Computed values

With PBE, we obtain for a neutral O interstitial in MgZnAl4O8 (F-43m) (28-atom cell, from the pure elements) an E_form of 2.57 eV. Measurements on GaAs (F-43m) find an ionisation energy of 5.56 eV. Calculations on the (101̄0) surface plane of 2H-GaAs (13.9 Å slab) with HSE06@PBE yield an ionization potential (IP) of 5.21 eV. With PBE, we obtain for neutral Cu in an interstitial position (Cuᵢ) in diamond cubic Si (supercell size: 32 atoms, reference: pure elements) (remark: doubtful: it includes the strain energy of another functional's geometry) an E_form of 1.61 eV. When SnO (P4/nmm) is measured, the volume is 17.46 Å³/atom (diffraction). With PBE+D3(BJ), we obtain for alpha-SnO (P4/nmm) an average volume per atom of 17.5 A^3/atom. With PBEsol, we obtain for the (11-20) surface of TaWN2 (P3m1) (6.1 Å film) an electron work function of 3.91 eV. With PBEsol, we obtain for rubidium manganese telluride (Rb₂MnTe₂) (C2/c, monoclinic) a largest single-site spin moment (m_max) of 4.203 μB. With r²SCAN, we obtain for the (112̄0) surface plane of lutetium gold germanide (LuAuGe) (P6₃mc, hexagonal) (6.5 Å slab) a density of states within about 0.2 eV of the Fermi energy of 0.474 states/eV per atom. Calculations on the (112̄0) surface plane of calcium copper phosphide (CaCuP) (P6₃/mmc, hexagonal) (6.1 Å slab) with SevenNet-l3i5 (machine-learned potential) yield a surface energy per unit area of 1.04 J m⁻². With r²SCAN, we obtain for GaAlAsP (Cm, monoclinic) an average distance from As to its 4 nearest neighbors of 2.446 angstrom and an average distance from P to its 4 nearest neighbors of 2.377 angstrom. Measurements on Bi2Se3 (tetradymite-type layered, R-3m) find an optical gap of 0.58 eV (few layers, film, 4 layers, optical absorption). With HSE06@PBE, we obtain for a free-standing 2D crystal of alpha-Bi₂Se₃ (1 layer thick) a calculated bandgap energy of 1.46 eV. With PBE, we obtain for CdSbS₂Br (C2/m, monoclinic) an average distance from Sb to its 5 nearest neighbors of 2.755 angstrom. Calculations on a free-standing 2D crystal of indium telluride (InTe) (R3m, rhombohedral) (1 layer thick) with r2SCAN+D3(BJ) yield a hole effective mass mh* harmonically averaged over directions of 2.785 m₀.